{"compound": "trigonal CdGeAs2 (cadmium germanium arsenide)", "space_group": "P3m1, #156", "system": "at 2 GPa", "method": "PBE+D3", "volume [Å³ per atom]": 25.3}
{"compound": "monoclinic Al4Ni3", "space_group": "C2/m, #12", "system": "ε_[100] = -0.8%, uniaxial", "method": "EAM (force field)", "volume [Å³ per atom]": 13.9}
{"compound": "IrNiSi", "space_group": "F-43m", "method": "DFT (r2SCAN)", "volume [Å³ per atom]": 13.9}
{"compound": "trigonal Cd2SSe", "space_group": "P3m1, #156", "system": "-1% (0001) biaxial strain", "method": "DFT (PBEsol)", "volume [Å³ per atom]": 26.2}
{"compound": "tetragonal BaBi2Pb", "space_group": "P4/mmm, #123", "method": "r²SCAN+rVV10", "volume [Å³ per atom]": 33.4}
{"compound": "CSnZr2 MAX phase", "system": "+1.5% (0001) biaxial strain", "method": "DFT (PBEsol)", "volume [Å³ per atom]": 17.9}
{"compound": "10H-zinc sulphide", "space_group": "P6_3mc, #186", "system": "initial space group P63mc, form 1", "experimental value": "volume 19.76 Å³/atom (10-layer polytype, diffraction)", "method": "DFT (PBE)", "volume [Å³ per atom]": 20.1}
{"compound": "tetragonal GaLa2O6Sc", "space_group": "P4/mmm, #123", "method": "MACE-MPA-0 (machine-learned potential)", "volume [Å³ per atom]": 12.7}
{"compound": "monoclinic C3Ge11", "space_group": "Cm, #8", "method": "DFT (PBEsol)", "volume [Å³ per atom]": 17.5}
{"compound": "trigonal Co2NiSi6", "space_group": "P-3m1, #164", "method": "DFT (r2SCAN)", "volume [Å³ per atom]": 12.6}
{"compound": "Co3NiSi8", "space_group": "Pmmm", "system": "+2% biaxial strain in the (001) plane", "method": "GFN1-xTB (tight binding)", "volume [Å³ per atom]": 14.1}
{"compound": "rhombohedral AlCuO6Ti2", "space_group": "R3, #146", "system": "-1.5% (0001) biaxial strain", "method": "rigid-ion Morse (force field)", "volume [Å³ per atom]": 9.3}